Computed values

Pb2Zn2BiSbF2 (P4mm) / BLYP / average volume per atom: 25 Å³/atom
Ba6S5Te (C2/m, no. 12) / PET-MAD-S 1.6 (machine-learned potential) (remark: without LO-TO splitting) / highest phonon wavenumber at q = 0 (without LO–TO splitting): 221 cm⁻¹
CaCo2SiSb (I4mm, no. 107) / DFT-LDA / average DOS within approximately ±0.2 eV of the Fermi level: 0.650 states/eV per atom
SrInAs (P3m1) / PET-OMat-S (machine-learned potential) / lowest optical phonon frequency at Γ (imaginary shown as negative): 98.23 cm⁻¹ / lattice thermal conductivity (κ_xx + κ_yy + κ_zz)/3 at 300 K: 2.944 W/(m K) / κ_L perpendicular to c at 300 K: 3.121 W/(m K) / κ_ph ∥ c at 300 K: 2.590 W/(m K) / average κ_L at 300 K (isotopically pure): 2.947 W/(m K)
Ir2Si3 (P-3m1, no. 164) / HSE06 hybrid DFT / incompressibility: 231 GPa
Sr2PbO4-type Cd2SnO4, biaxially strained by -2.4% in the (100) plane / MACE-MPA-0 (machine-learned potential) / average volume per atom: 13 Å³/atom; vs measured: unstrained Cd2SnO4 (Pbam): volume 12.51 Å³/atom (diffraction)
CaMg2Ag2 (I4/mmm, no. 139), biaxially strained by +2% in the (100) plane / PET-OMat-S (machine-learned potential) (remark: without LO-TO splitting) / highest phonon wavenumber at q = 0 (without LO–TO splitting): 268 cm⁻¹
LaYPd2O5 (Pm, no. 6) / SCAN+rVV10 / average volume per atom: 13 Å³/atom